First-principles data

compound, symmetry, system, expt., theory, remark, result
aluminium antimonide, Immm, -, AlSb (F-43m): volume = 28.86 Å³/atom (diffraction), PET-OMAD-S (machine-learned potential), -, mean atomic volume 22.4 Å³ per atom
Al2CuPt, P2/m, "(001) biaxial strain, ε = -1.5%", -, EAM (force field), doubtful: it relaxed to a cell whose proportions differ from the given one's by over 8%, mean atomic volume 14.1 Å³ per atom
rock-salt CdTe, Fm-3m, -, -, PBEsol, -, DOS within ~0.2 eV of EF 0.434 states/eV per atom; average vF 5.922 10⁵ m/s
zinc telluride, P6222, -, "ZnTe (zincblende, F-43m): band gap = 2.28 eV (300 K)", HSE06@PBE, -, computed lowest direct band-gap energy E_dir 1.280 eV